DFT results

alpha-carbon tetrafluoride, pressurized to 1 GPa by r²SCAN+D3(BJ) -> mean electron mass 0.65 m_e
tetragonal thallium indium ditelluride by r²SCAN -> volume 34.1 Å³/atom; vs experiment: volume 32.28 Å³/atom (diffraction)
AlCuIr [Imma], constrained to the CoCuAl lattice by MS-PBEl -> density of states within about 0.2 eV of the Fermi level 0.659 states/eV per atom
Li4H16As3PC4O12 [P1] by r²SCAN+D3(BJ) (remark: doubtful: the cell isn't fully relaxed) -> calculated smallest direct gap 5.479 eV